Computed values

[PET-OMAD-S (machine-learned potential)] cubic Ca2AuBi (Fm-3m, No. 225): Voigt–Reuss–Hill shear modulus = 24.39 GPa, Young's modulus E in the Hill approximation = 62.16 GPa, c11 = 87.74 GPa, c12 = 25.05 GPa, c44 = 20.60 GPa, Poisson's ratio from the Hill-averaged bulk and shear moduli = 0.275
[DFT (PBEsol)] cubic Be5Zn (F-43m, No. 216): density of states N(E) averaged over approximately E_F ± 0.2 eV = 0.114 states/eV per atom, Voigt–Reuss–Hill shear modulus = 107.2 GPa, Young's modulus E in the Hill approximation = 247.8 GPa, c11 = 255.2 GPa, c12 = 52.54 GPa, c44 = 111.2 GPa
[hybrid DFT (HSE06)] monoclinic yttrium niobate (P2/c, No. 13): ρ = 5.599 g/cm^3, average nearest-neighbor distance ⟨d_NN⟩ = 1.959 Å, cell length a = 5.096 Å, unit-cell parameter b = 5.434 Å, unit-cell parameter c = 5.294 Å, conventional-cell β = 95.99 degrees; vs lab value: YNbO4 (β-fergusonite, C2/c): density = 5.57 g/cm³ (calculated from cell)
[SCAN] Mo2IrSi3 (P4/mmm): computed band-gap energy = 0.00 eV
[DFT (r2SCAN)] hexagonal MgGa2 (P6/mmm, No. 191): ρ = 5.011 g/cm^3, average nearest-neighbor distance ⟨d_NN⟩ = 2.737 Å, cell length a = 4.492 Å, unit-cell parameter c = 3.105 Å, average Ga-site bond length (3 nearest neighbors) = 2.594 Å
[MACE-MPA-0 (machine-learned potential)] orthorhombic Ba2YAlO5 (Imma, No. 74): mean atomic volume = 16.7 Å3/atom
[WC] Pb4Ge3Sn (Cm) (remark: doubtful: it includes the strain energy of another functional's geometry): formation energy per atom = 0.25 eV atom⁻¹
[PET-OMat-S (machine-learned potential)] trigonal MgLaNi2Ga2 (P-3m1, No. 164): min. optical phonon freq. at Γ (imag. as negative) = 81.84 cm⁻¹
[DFT (r2SCAN)] triclinic Zn2SnSiAs2P2 (P1, No. 1): m_e* = 0.39 mₑ
[PET-OMat-S (machine-learned potential)] tetragonal VCoGa2 (P4/mmm, No. 123): min. optical phonon freq. at Γ (imag. as negative) = 147.4 cm⁻¹
[WC] hexagonal Ru5Ni (P-6m2, No. 187), cell parameters taken from Ru5Pt: density of states N(E) averaged over approximately E_F ± 0.2 eV = 1.082 states/eV per atom
[DFT (r2SCAN)] tetragonal Rh2FeAl (P4/mmm, No. 123): ρ = 9.010 g/cm^3, average nearest-neighbor distance ⟨d_NN⟩ = 2.585 Å, cell length a = 4.225 Å, unit-cell parameter c = 2.980 Å, average Fe-site bond length (8 nearest neighbors) = 2.585 Å
[PET-MAD-S 1.6+D3(BJ) (machine-learned potential)] rhombohedral Te2Se (R3m, No. 160), at p = 0.5 GPa: mean atomic volume = 30.1 Å3/atom
[DFT (r2SCAN)] Rb3Ag3Sb2 (R-3m): mean atomic volume = 34.0 Å3/atom
[DFT (r2SCAN)] Nb8AgPd3 (C2/m): ρ = 9.552 g/cm^3, average nearest-neighbor distance ⟨d_NN⟩ = 2.785 Å, cell length a = 8.648 Å, unit-cell parameter b = 7.097 Å, unit-cell parameter c = 6.973 Å, conventional-cell β = 108.0 degrees
[PET-OMat-S (machine-learned potential)] tetragonal Ba4NiZn (P4/mmm, No. 123): min. optical phonon freq. at Γ (imag. as negative) = 18.05 cm⁻¹
[DFT (r2SCAN)] tetragonal Hf3Ag (P4/mmm, No. 123): density of states N(E) averaged over approximately E_F ± 0.2 eV = 0.799 states/eV per atom, direction-averaged Drude plasma frequency = 3.165 eV, Drude plasma frequency for light polarized in the basal plane = 3.368 eV, intraband plasma frequency ω_p (E ∥ c) = 2.715 eV, ρ × λ (directional average) = 17.69 10⁻¹⁶ Ω m², in-plane ρλ product = 15.40 10⁻¹⁶ Ω m²
[r²SCAN+D3(BJ)] monoclinic InGaAl2P4 (Cm, No. 8), (001) biaxial strain, ε = -4.5%: mean clamped-ion dielectric constant = 8.354, static refractive index n(0) averaged over directions = 2.890
[rVV10] rhombohedral zinc thioaluminate (R-3m, No. 166) (remark: without LO-TO splitting): top zone-centre optical mode = 561 cm⁻¹
[r²SCAN+D3(BJ)] tetragonal Hf2Au3Rh (P4mm, No. 99): density of states N(E) averaged over approximately E_F ± 0.2 eV = 0.421 states/eV per atom
[PET-MAD-S 1.6 (machine-learned potential)] Pt4NbW3 (I4/mmm): c44 = 145.2 GPa, Poisson's ratio from the Hill-averaged bulk and shear moduli = 0.286, polycrystalline longitudinal elastic wave velocity v_l = 4.821 km s⁻¹, v_t (polycrystal) = 2.640 km s⁻¹, elastic-constant Debye temperature T_D = 351.6 K
[DFT (r2SCAN)] orthorhombic In3AlP2Sb2 (Cmm2, No. 35): min. optical phonon freq. at Γ (imag. as negative) = 50.84 cm⁻¹, average lattice thermal conductivity at 300 K = 13.56 W/(m K), isotopically pure lattice thermal conductivity κ_pure at 300 K, averaged over x, y and z = 13.65 W/(m K)
[HSE06+D3(BJ)] NbSnS2Se2 (P-3m1), -1.2% biaxial strain in the (0001) plane: mean atomic volume = 20.5 Å3/atom
[DFT (PBEsol)] tetragonal BaAu2O4 (I41/a, No. 88), +2.4% axial strain in the [001] direction: mean atomic volume = 15.1 Å3/atom; vs lab value: unstrained BaAu2O4 (I41/a): volume = 15.14 Å³/atom (diffraction)